r²SCAN predicts that monoclinic In2Cr2TiS6 (space group C2/m, no. 12) has a calculated Eg^dir of 0.42 eV.

HSE06 gives orthorhombic Ag5SbS4 (space group Immm, no. 71) a calculated Eg^dir of 1.33 eV, a calculated Eg^SOC of 0.41 eV and a calculated smallest same-k valence-to-conduction gap with SOC of 1.30 eV. When Ag5SbS4 (stephanite, Cmc21) is measured, the band gap is 1.6 eV and the band gap is 1.62 eV (powder, diffuse reflectance spectroscopy).